Calculated properties

GGA-PBE run on F6InLiTl2 (space group Fm-3m), germanium atom occupying an indium lattice site, sublattice concentration 1/4 finished: lattice constant a = 8.564 Å, mean distance from the doped site to its 6 nearest neighbours = 1.846 Å, change in volume per atom = 0.154 %
GGA-PBEsol run on galena (PbS) (space group Fm-3m) finished: bulk modulus = 56 GPa; vs expt.: bulk modulus = 58.6 GPa (295 K, Voigt-Reuss-Hill average of measured elastic constants)
PW91 run on O8Ti3V (space group P1) finished: largest spin moment on one atom = 0.859 μB
GGA-PBEsol run on HgTe (space group F-43m) finished: highest zone-centre vibration of the computed cell = 132.8 cm⁻¹
MACE-MPA-0 (machine-learned potential) run on ordered In0.5Ga0.5AlO3 (space group R3) finished: energy of formation = -2.46 eV/atom
GGA-PBE run on ordered Si1.5Ge0.5C (space group Pm), phosphorus atom occupying a germanium lattice site (site 1 of 2), sublattice concentration 1/4 (remark: doubtful) finished: substitution energy = -0.89 eV
RPBE run on NbO5Ta (space group Pmn21) (remark: doubtful: it includes the strain energy of another functional's geometry) finished: energy of formation = -2.61 eV/atom
PBEsol+D3(BJ) run on Ga2AlInS6 (space group R3) finished: calculated band gap = 1.12 eV